1. AlBNAs in R3m, #160, -2% biaxial strain in the (0001) plane: revPBE average volume per atom 12.4 Å3/atom
2. cubic antiperovskite K₃OI: PBEsol+D3(BJ) average volume per atom 27.3 Å3/atom [experimental value: volume 29.49 Å³/atom (diffraction)]
3. TiHfCP in P3m1: revTPSS average volume per atom 13.8 Å3/atom
4. hexagonal diamond silicon in P6₃/mmc, #194: DFT (LDA) average volume per atom 19.7 Å3/atom [experimental value: Si (Fd-3m): volume 20.02 Å³/atom (diffraction)]
5. Heusler Pd₂LiGe in Fm-3m, #225, -1% uniaxial strain along [001]: PET-MAD-S 1.6 (machine-learned potential) average volume per atom 13.7 Å3/atom
6. PbAs₂O₆ in P-31m, #162: DFT-PBEsol average volume per atom 12.8 Å3/atom
7. PdRh3 in Pm-3m: DFT-PBE average volume per atom 14.4 Å3/atom
8. rutile-type zinc fluoride: DFT-PBE average volume per atom 12.2 Å3/atom [experimental value: volume 11.56 Å³/atom (293 K, diffraction)]